As measured, HgIn2Te4 (I-42m) has a band gap of 0.9 eV (defect stannite, single crystal, 300 K, direct, E perpendicular to c, electroreflectance). Calculations on defect stannite HgIn$_{2}$Te$_{4}$ (structure relaxed with r2SCAN+rVV10) with mBJ yield a computed minimum direct energy gap of 1.11 eV.
Calculations on bytízite (Cu$_{3}$SbSe$_{3}$) with vdW-DF-cx yield a computed minimum direct energy gap of 0.64 eV.
In experiments on Dy2S3 (Pnma), the band gap is 1.77 eV (orthorhombic). Calculations on alpha-Dy$_{2}$S$_{3}$ with revTPSS (remark: 4f levels left out) yield a computed minimum direct energy gap of 0.72 eV.
With HSE06 with spin-orbit coupling, we obtain for La$_{2}$O$_{2}$Te (I4/mmm) (structure relaxed at the r²SCAN level) a computed minimum direct energy gap of 2.76 eV.
Calculations on SrFe$_{2}$As$_{2}$ (I4/mmm) with HSE06+D3 yield a computed minimum direct energy gap of 0.55 eV.
With HSE06 with spin-orbit coupling, we obtain for Na$_{3}$MoO$_{4}$Cl (P4/nmm) (structure relaxed at the r²SCAN level) a computed minimum direct energy gap of 5.91 eV.
With HSE06+D3, we obtain for SrMgF4 (P21) a computed minimum direct energy gap of 9.19 eV.
With PBE0, we obtain for Gd(NO$_{3}$)(OH)$_{2}$ (P2$_{1}$) (structure relaxed with r2SCAN+rVV10) a computed minimum direct energy gap of 6.38 eV.
With BEEF-vdW, we obtain for cubic vacancy-ordered double perovskite Rb$_{2}$TeI$_{6}$ a computed minimum direct energy gap of 1.70 eV.
Calculations on orthorhombic LaInO$_{3}$ (structure relaxed at the r²SCAN level) with r2SCAN0 yield a computed minimum direct energy gap of 5.46 eV.
In experiments on Cu2ZnSiS4 (Pmn21), the smallest direct gap is 3.32 eV (wurtz-stannite, 300 K). Calculations on Cu2ZnSiS4 (Pmn21) (on the r2SCAN structure) with an optimally tuned hybrid with spin-orbit coupling yield a computed minimum direct energy gap of 2.95 eV.
Experimentally, AgInS2 (I-42d) has a band gap of 1.87 eV (tetragonal chalcopyrite). Calculations on chalcopyrite AgInS$_{2}$ (I$\bar{4}$2d) with hybrid DFT (HSE06) yield a computed minimum direct energy gap of 1.53 eV.
Calculations on Ba$_{6}$SbB$_{3}$S$_{12}$ (P2$_{1}$/c) (structure relaxed with r2SCAN+rVV10) with G0W0 from HSE06 yield a computed minimum direct energy gap of 4.18 eV.
Calculations on pyrite-type MnSe2 (Pa-3) (on the r2SCAN structure) with r2SCAN0 yield a computed minimum direct energy gap of 2.77 eV.
Calculations on TiCl$_{4}$ (P2$_{1}$/c) with hybrid DFT (HSE06) (remark: it relaxed far from the starting structure) yield a computed minimum direct energy gap of 5.00 eV.
When LiGaTe2 (I-42d) is measured, the band gap is 2.31 eV (chalcopyrite). With B3LYP, we obtain for chalcopyrite LiGaTe2 (I-42d) a computed minimum direct energy gap of 2.61 eV.
When BaHgSe2 (Pmc21) is measured, the band gap is 1.56 eV (optical diffuse reflectance spectroscopy). Calculations on BaHgSe2 (Pmc21) with r2SCANh yield a computed minimum direct energy gap of 1.71 eV.
Calculations on rock-salt MnO (Fm-3m) with B3LYP yield a computed minimum direct energy gap of 3.93 eV.
With QSGW, we obtain for AgPd(IO$_{3}$)$_{3}$ (P$\bar{1}$) (structure relaxed at the r²SCAN level) a computed minimum direct energy gap of 4.75 eV.
Experiment gives YFeO3 (Pnma) a band gap of 2.6 eV. With rev-vdW-DF2, we obtain for orthorhombic YFeO3 (Pnma) a computed minimum direct energy gap of 0.48 eV.
Calculations on marcasite-type OsP2 (Pnnm) (on the r2SCAN structure) with HSE06 with spin-orbit coupling yield a computed minimum direct energy gap of 1.61 eV.
With r2SCAN0, we obtain for PtSe2 (P-3m1) (on the r2SCAN structure) (remark: it relaxed far from the starting structure) a computed minimum direct energy gap of 1.98 eV.
With MS2, we obtain for SrB4O7 (Pmn21) a computed minimum direct energy gap of 8.17 eV.
Calculations on LiV$_{3}$O$_{8}$ (P2$_{1}$/m) with optB88-vdW yield a computed minimum direct energy gap of 1.87 eV.
With B3LYP, we obtain for Sr$_{2}$(VO)$_{3}$(SeO$_{3}$)$_{5}$ (Pnma) a computed minimum direct energy gap of 4.18 eV.
Calculations on BaMnF$_{4}$ (Cmc2$_{1}$) with AM05 yield a computed minimum direct energy gap of 2.73 eV.
In experiments on AlH3 (R-3c), the optical gap is 3.72 eV (powder, UV-vis diffuse reflectance absorption edge). With AM05, we obtain for alpha-alane (AlH$_{3}$) a computed minimum direct energy gap of 2.41 eV.
Calculations on BaLa$_{2}$In$_{2}$Se$_{7}$ (Pbam) (structure relaxed with r2SCAN+rVV10) with B3LYP yield a computed minimum direct energy gap of 1.87 eV.
Calculations on CsLaP$_{4}$O$_{12}$ (P2$_{1}$) (structure relaxed at the r²SCAN level) with B3LYP yield a computed minimum direct energy gap of 7.44 eV.
With BEEF-vdW, we obtain for NASICON-type RbTi$_{2}$(PO$_{4}$)$_{3}$ a computed minimum direct energy gap of 2.66 eV.
With hybrid DFT (HSE06), we obtain for antifluorite Na$_{2}$Te (structure relaxed with r2SCAN+rVV10) a computed minimum direct energy gap of 2.93 eV.
Calculations on Na2MnGe2Se6 (I4/mcm) with DFT-PBE yield a computed minimum direct energy gap of 1.08 eV.